Computed values

When BaPtBiO6 in P312 is calculated with DFT (PBEsol), the density of states within about 0.2 eV of the Fermi energy is 0.830 states/eV per atom, the G_VRH is 30.84 GPa, the Hill Young's modulus EH is 82.60 GPa, the C11 is 159.6 GPa, the C12 is 95.41 GPa and the C13 is 54.88 GPa.

We ran r2SCAN meta-GGA on Rh2In3 in P-3m1, No. 164 (-2.4% uniaxial strain along [0001]) and found that its calculated band-gap energy is 0.00 eV.

When CuI in P-3m1, No. 164 is calculated with r2SCAN+rVV10, the calculated smallest direct gap is 2.087 eV. When CuI (sphalerite, F-43m) is measured, the band gap is 2.95 eV (298 K, direct).

When V6NbMo in Amm2 is calculated with DFT (PBEsol), the wavenumber of the lowest-lying optical phonon at the Brillouin zone centre (negative if imaginary) is 152.8 cm^-1, the total EPC strength λ is 1.050 and the mean free path of electrons at room temperature is 1.949 nm.

When ordered Mg0.875Zn0.125 in P-6m2, No. 187 is calculated with SCAN, the ΔHf is -0.02 eV atom⁻¹.

We ran r2SCAN meta-GGA on Sr2PtSe in P4/mmm, No. 123 and found that its atomic volume is 30.0 A^3/atom.

We ran PET-MAD-S 1.6 (machine-learned potential) on BaPdAlGa in R3m, No. 160 and found that its atomic volume is 25.2 A^3/atom.

We ran MS2 on chalcopyrite AgAlS2 and found that its atomic volume is 21.0 A^3/atom. Experiment gives AgAlS2 (I-42d) a volume of 20.80 Å³/atom (diffraction).

When zinc-blende MgSe is calculated with DFT (PBEsol), the average electronic part of the relative permittivity is 4.760, the long-wavelength index of refraction (isotropic average) is 2.182 and the birefringence (ne − no) is 0.000. As measured, MgSe (phase not stated) has a refractive index of 2.44 (at 589 nm). As measured, MgSe (rock-salt, Fm-3m) has an electronic permittivity of 5.95.

We ran r2SCAN meta-GGA on omega-Ti (+2.4% uniaxial strain along [1-100]) (remark: doubtful: the average over energy may be far from the value at the Fermi level itself, and can even change the other way) and found that its density of states within about 0.2 eV of the Fermi energy is 0.843 states/eV per atom.

When Al5P4Sb in I-4 is calculated with r2SCAN meta-GGA, the cell length a is 8.858 angstrom, the lattice constant c is 5.610 angstrom, the mass per unit volume is 2.871 g cm⁻³, the mean nearest-neighbor separation is 2.399 angstrom, the minimum distance from Sb to its nearest neighbors is 2.619 angstrom and the maximum first-shell Sb–neighbour separation r_max is 2.619 angstrom.

We ran GFN1-xTB (tight binding) on ordered PbS0.25Se0.5Te0.25 in R3m, No. 160 (at 1.5 GPa) (remark: without LO-TO splitting) and found that its highest Γ-point phonon frequency is 272 cm^-1.

When MgBi2O6 in P42/mnm, No. 136 (+1% uniaxial strain along [001]) is calculated with optB88-vdW, the E_strain is 0.827 meV per atom and the uniaxial tensile stress (negative in compression) is 1.921 GPa.

We ran HSE06 hybrid DFT on KSrP in F-43m and found that its calculated band-gap energy is 1.95 eV.

When ordered PbS0.25Te0.75 in C2/m, No. 12 is calculated with HSE06 hybrid DFT, the calculated band-gap energy is 1.13 eV.

When YAu2Si2 in I4/mmm, No. 139 is calculated with BEEF-vdW, the density of states within about 0.2 eV of the Fermi energy is 0.246 states/eV per atom.

We ran DFT (PBEsol) on Ba4TeSI2 in P2/m, No. 10 and found that its ΘD (elastic) is 170.7 K.

We ran PET-OMAD-S (machine-learned potential) on ScAuGe in F-43m, No. 216 and found that its atomic volume is 19.8 A^3/atom. In the lab, ScAuGe (P63mc) shows a volume of 18.34 Å³/atom (diffraction).

When D022 VPt3 (-0.75% uniaxial strain along [110]) is calculated with DFT (PBEsol), the atomic volume is 14.4 A^3/atom. Experimentally, unstrained VPt3 (I4/mmm) has a volume of 14.58 Å³/atom (diffraction).

We ran r2SCAN+rVV10 on Ag3NO3S in R3c, No. 161 (remark: doubtful) and found that its direction-averaged hole mass mh (harmonic mean) is 2.176 m_0.

When AgAu5In in Cm, No. 8 is calculated with r2SCAN meta-GGA, the atomic volume is 18.0 A^3/atom.

When ScLu2TaO7 in Cmcm is calculated with r2SCAN meta-GGA, the effective mass of electrons is 1.09 m_0.

When Li2TiI6 in R-3, No. 148 (on the lattice of Li2HfI6) is calculated with DFT-LDA (remark: without LO-TO splitting), the highest Γ-point phonon frequency is 292 cm^-1.

When ordered ScP0.5Sb0.5 in P4/mmm, No. 123 is calculated with HSE06 hybrid DFT (remark: without LO-TO splitting), the highest Γ-point phonon frequency is 288 cm^-1.